DFT results

r²SCAN+SOC gives silver incorporated on the titanium sublattice (site 2 of 4) in NbTi₅C₃ in C2/m (1 in 20) a density of states within about 0.4 eV of the Fermi energy of 0.588 states/eV per atom. TASK predicts that SnSiBi₂Te₆ in P31m has a calculated VBM–CBM gap of 1.04 eV. PET-OMat-S+D3(BJ) (machine-learned potential) gives BiSbSSeTe in Pm an incompressibility of 33 GPa. rev-vdW-DF2 predicts that Mn3Fe5 in Pmm2 has a net spin moment of 0.00 Bohr magnetons per atom. r2SCAN gives the (001) face of MnP-type rhodium germanide (12.9 Å film) a mean nearest-neighbour distance of 2.449 Å, a distance between the top and bottom atomic planes of the slab of 11.57 Å and a separation of the closest pair of atoms of 2.426 Å. Hartree-Fock gives a neutral phosphorus vacancy (site 3 of 3) in Al₃InP₃As in Pmm2 (64-atom cell) a M_tot per cell of 1 Bohr magnetons and a highest spin moment of any atom of 0.162 Bohr magnetons. WC predicts that neutral antisite indium on the antimony sublattice (site 2 of 5) in Al₃In₃PSb₅ in P3m1 (36-atom cell) has a calculated HOMO-LUMO energy gap ΔEHL of 0.000 eV. BEEF-vdW gives the (100) surface of HfZrTa2Si2 in I4mm (3.8 Å film) a calculated VBM–CBM gap of 0.00 eV. PBEsol gives the (110) face of Rh₂ZrSc in Fm3̄m (4.6 Å film) a density of states within about 0.2 eV of the Fermi energy of 0.754 states/eV per atom. CAM-B3LYP predicts that copper metasilicate in Pmma (remark: not the ground state; doubtful) has a calculated widest gap in the density of states around EF of 6.973 eV. As measured, CuSiO3 (dehydrated dioptase, R-3) has a band gap of 3.52 eV (powder, 300 K, UV-VIS reflectance). PBEsol+D3(BJ) predicts that the (010) surface of BaZnO2 in Pna21 (7.3 Å film) has an IP of 3.50 eV. PBEsol gives a neutral boron interstitial in RhIr in P4/mmm (32-atom cell, Ir-rich) a formation enthalpy of 0.32 eV.